We ran r²SCAN on AlSnO3 [P-31m] and found that its volume is 13.8 Å³/atom.

When PtCd<sub>3</sub>Ag [Cm, monoclinic] is calculated with PET-OMat-S (machine-learned potential), the volume is 19.1 Å³/atom.

When Ga2Al2N3P [R3m] is calculated with r²SCAN, the volume is 12.8 Å³/atom.

We ran r²SCAN+D3(BJ) on PdZrWSe<sub>6</sub> [Cm, monoclinic] and found that its volume is 22.1 Å³/atom.

We ran r²SCAN on RuPS [P2<sub>1</sub>/c, monoclinic] and found that its volume is 15.0 Å³/atom.

We ran SCAN+rVV10 on ZrMo<sub>2</sub>O<sub>8</sub> [P-3m1, trigonal] (remark: doubtful: it relaxed to a cell whose proportions differ from the given one's by over 8%) and found that its volume is 15.3 Å³/atom. When ZrMo2O8 (C2/c) is measured, the volume is 13.00 Å³/atom (diffraction).

When Cs2InCrI6 [Fm-3m] is calculated with GGA-PBEsol (remark: not the ground state), the volume is 40.6 Å³/atom.

When Ta<sub>4</sub>VS<sub>8</sub> [Cm, monoclinic] is calculated with GGA-PBEsol, the volume is 17.6 Å³/atom.